Simulation summary

With HSE06, we obtain for layered LiCoO2 (R-3m) a computed direct gap E_g^dir of 4.33 eV. With PBE, we obtain for monoclinic Cs3MnCl6 (P21/c) a computed direct gap E_g^dir of 0.44 eV. Calculations on tetragonal WSCl4 (I4) with PBE yield a computed direct gap E_g^dir of 2.11 eV. With r2SCAN, we obtain for cubic perovskite NaOsO3 a computed direct gap E_g^dir of 1.00 eV. Experimentally, NaOsO3 (Pnma) has a band gap of 0.1 eV (extrapolated to 0 K, by optical conductivity). With r2SCAN, we obtain for monoclinic MgCr2HfN4 (P2/m) a computed direct gap E_g^dir of 1.71 eV. With r2SCANh, we obtain for tetragonal CsLuO2 (I-42d) a computed direct gap E_g^dir of 4.39 eV, a ρ_calc of 6.25 g/cc and a formation energy ΔE_cp relative to the most competing phases of 23 meV/atom. Experimentally, CsLuO2 (phase not stated) has a density of 7.8 g/cm³. Calculations on BaTiWN4 (I-4) with HSE06 yield a computed direct gap E_g^dir of 3.18 eV, a ρ_calc of 5.31 g/cc and a formation energy ΔE_cp relative to the most competing phases of -29 meV/atom. Calculations on PrAsOS2 (P21/c) with PBE (remark: 4f levels left out) yield a computed direct gap E_g^dir of 1.84 eV. With HSE06, we obtain for rhombohedral KHgScTe3 (R3m) a computed direct gap E_g^dir of 1.53 eV. With HSE06, we obtain for LN-type ZnTiO3 a computed direct gap E_g^dir of 4.64 eV. Measurements on ZnTiO3 (R-3) find a band gap of 3.1 eV. With r2SCAN, we obtain for CsCuBr2 (Cmcm) a computed direct gap E_g^dir of 2.25 eV. With HSE06, we obtain for CaAlZrF9 (P1) a computed direct gap E_g^dir of 8.51 eV, a ρ_calc of 2.85 g/cc and a formation energy ΔE_cp relative to the most competing phases of 66 meV/atom. With HSE06, we obtain for spinel Co2GeO4 a computed direct gap E_g^dir of 3.34 eV and a ρ_calc of 5.86 g/cc. Experiment gives it an optical gap of 3.16 eV (at an unstated temperature, by diffuse reflectance spectroscopy). Calculations on monoclinic Au4P2S6 (C2) with HSE06 yield a computed direct gap E_g^dir of 1.81 eV. Calculations on rhombohedral Ba3Dy2O6 (R-3c) with HSE06 (remark: 4f levels left out) yield a computed direct gap E_g^dir of 4.95 eV. Calculations on orthorhombic AgCoF3 (Cmmm) with r2SCAN+U yield a computed direct gap E_g^dir of 1.92 eV. With HSE06, we obtain for K2NpO4 (I4/mmm) a computed direct gap E_g^dir of 3.59 eV. Calculations on DyOCl (P4/nmm) with HSE06 (remark: 4f levels left out) yield a computed direct gap E_g^dir of 6.47 eV. Calculations on BaVO3 (P4mm) with r2SCAN+U yield a computed direct gap E_g^dir of 0.69 eV. With HSE06, we obtain for tetragonal AgBa2InO4 (P4/mmm) a computed direct gap E_g^dir of 3.20 eV. Calculations on hexagonal K2NaZn3P3 (P-6m2) with HSE06 yield a computed direct gap E_g^dir of 1.56 eV, a ρ_calc of 3.07 g/cc and a formation energy ΔE_cp relative to the most competing phases of 13 meV/atom. Calculations on tetragonal Li2Mg3Zn2P4 (P-42m) with r2SCANh yield a computed direct gap E_g^dir of 0.42 eV and a ρ_calc of 2.79 g/cc. With HSE06, we obtain for dawsonite-type NaGa(CO3)(OH)2 a computed direct gap E_g^dir of 6.57 eV. With HSE06, we obtain for PbSiF6 (R-3m) a computed direct gap E_g^dir of 7.96 eV. Calculations on tetragonal CaSO4 (P42/mcm) with HSE06 yield a computed direct gap E_g^dir of 6.52 eV. Calculations on hexagonal KTiCl3 (P63/mmc) with HSE06 yield a computed direct gap E_g^dir of 2.43 eV. With HSE06, we obtain for monoclinic Nb3TeSe2Cl3 (Cm) a computed direct gap E_g^dir of 2.03 eV. With PBE, we obtain for KAuCl4 (I4/mcm) a computed direct gap E_g^dir of 1.61 eV. With HSE06, we obtain for stannite CuZn2InS4 (I-42m) a computed direct gap E_g^dir of 2.05 eV, a ρ_calc of 4.38 g/cc and a formation energy ΔE_cp relative to the most competing phases of 3 meV/atom. With r2SCAN+U, we obtain for orthorhombic CsPdVF6 (Imma) a computed direct gap E_g^dir of 1.10 eV. Calculations on monoclinic Dy3Si2O6Cl5 (C2/m) with r2SCAN+rVV10 (remark: 4f levels left out) yield a computed direct gap E_g^dir of 5.35 eV. With PBE0, we obtain for monoclinic CaZr2F10 (C2/m) a computed direct gap E_g^dir of 9.77 eV and a ρ_calc of 2.94 g/cc.